DFT results

trigonal Ge3SiC2 in P3m1, pressure: 0.5 GPa by r²SCAN+rVV10 → cell volume per atom 15.2 Å³ per atom
CaF2-type nickel disilicide, pressure: 12 GPa by PBE → cell volume per atom 12.6 Å³ per atom [observed: NiSi2 (Fm-3m) at ambient pressure: volume = 13.17 Å³/atom (diffraction)]